formula & space group & experiment & method & result \\
\hline
AgAu3I4 & C2/m & - & HSE06+D3 & theoretical Eg (direct) 2.71 eV; ρ 8.02 g/cm³; decomposition energy (negative if stable) 48 meV/atom \\
NaCrGe2O6 pyroxene & - & - & r²SCAN+U & theoretical Eg (direct) 3.10 eV \\
Hf(SeO3)2 & P21/c & - & DFT-HSE06 & theoretical Eg (direct) 5.69 eV \\
RbAuI2 & I-42m & - & DFT-HSE06 & theoretical Eg (direct) 3.55 eV \\
cubic zinc monosulfide & - & band gap = 3.68 eV (zincblende, 300 K), density = 4.079 g/cm³ (sphalerite) & DFT-HSE06 & theoretical Eg (direct) 3.28 eV; ρ 4.05 g/cm³; decomposition energy (negative if stable) -604 meV/atom \\
lithium nickel dioxide & C2/m & LiNiO2 (R-3m): band gap = 0.4 eV (powder); LiNiO2 (layered, R-3m): density = 4.7 g/cm³ & r²SCANh & theoretical Eg (direct) 1.17 eV; ρ 4.94 g/cm³ \\
NaSrLaBr6 & P3 & - & DFT-HSE06 & theoretical Eg (direct) 5.12 eV \\
BaPa2O6 & P4/mmm & - & DFT-HSE06 & theoretical Eg (direct) 4.92 eV \\